First-principles data

| Crystal | Space group | Case | Theory | Remark | Cell volume per atom [A^3/atom] | measured |
|---|---|---|---|---|---|---|
| C2 Cl1 F1 La2 N4 | Pm, #6 | - | r²SCAN+SOC | - | 15.3 | - |
| Hg6 Se1 Te5 | Pmm2, #25 | - | Stillinger-Weber (force field) | - | 32.7 | - |
| Ni3 Pb1 Sn2 | R32, #155 | - | hybrid DFT (HSE06) | - | 17.4 | - |
| Al3Ni2 | Immm | +1% biaxial strain in the (100) plane | r²SCAN+rVV10 | - | 13.1 | - |
| La3 O7 Ta1 | C222₁, #20 | - | DFT (LDA) | doubtful | 14.6 | - |
| Ni1 Pt1 Si4 | R3̄m, #166 | - | DFT (LDA) | - | 14.3 | - |
| Ta4CuPtAl4 | Amm2 | - | HSE12 | - | 15.8 | - |
| Ca1 S2 Sr1 | R3̄m, #166 | +1% (101̄0) biaxial strain | DFT (r2SCAN) | - | 25.7 | - |
| Al4 N3 P1 | P4̄3m, #215 | external pressure of 8 GPa | DFT (LDA) | - | 11.8 | - |
| ScTi2Al4 | I4/mmm | - | DFT (r2SCAN) | - | 17.4 | - |
| S2 Sc3 Se2 | C2/m, #12 | +1% (001) biaxial strain | hybrid DFT (HSE06) | - | 21.4 | - |
| KCuO | I4/mmm | +1.5% biaxial strain in the (001) plane | DFT (PBEsol) | - | 19.7 | unstrained KCuO (I4/mmm): volume = 19.82 Å³/atom (diffraction) |
| TaNbMn | Ima2 | - | MACE-MPA-0 (machine-learned potential) | - | 16.2 | - |
| H2 S3 Se1 Y2 | Pm, #6 | uniaxial [010] strain of +1.5% | PET-OMat-S+D3(BJ) (machine-learned potential) | - | 21.6 | - |
| D019 trititanium aluminide | - | - | MEAM (force field) | - | 17.0 | volume = 16.72 Å³/atom (300 K, diffraction) |
| Cu1 Li5 O4 | C2/m, #12 | - | MACE-MPA-0 (machine-learned potential) | - | 10.0 | - |